Calculated properties

## Al8PAs7 (Cm)
DFT-PBE results
volume: 23 Å³/atom

## RbBiO3 (Pm-3m)
revPBE results
volume: 17 Å³/atom

## α-PbO2-type GeO2
DFT-PBE results
volume: 10 Å³/atom
measured: GeO2 (P42/mnm): volume 9.20 Å³/atom (diffraction)

## zinc-blende GaP (F-43m)
DFT-PBE results
volume: 21 Å³/atom
measured: volume 20.24 Å³/atom (diffraction)

## TaMoN (P4/nmm)
DFT-PBEsol results
volume: 12 Å³/atom
measured: volume 12.34 Å³/atom (diffraction)

## NaNbO3 (C2/c)
DFT-PBEsol results
volume: 14 Å³/atom
measured: NaNbO3 (Pbcm): volume 11.89 Å³/atom (diffraction)

## Sb4S3Te3 (C2/m)
DFT (LDA) results
volume: 27 Å³/atom

## HfZrCl8 (P2)
DFT (LDA) results
volume: 24 Å³/atom

## rhombohedral BaTiO3 (R3m)
rigid-ion Morse (force field) results
remark: doubtful
volume: 13 Å³/atom
measured: volume 12.84 Å³/atom (diffraction)

## ordered GaP0.4As0.6 (R3m)
DFT-PBE results
volume: 23 Å³/atom

## Mg5Cd (P-62m)
DFT-PBEsol results
volume: 22 Å³/atom

## Cu2InAlSe4 (P-3m1)
DFT-PBE results
volume: 25 Å³/atom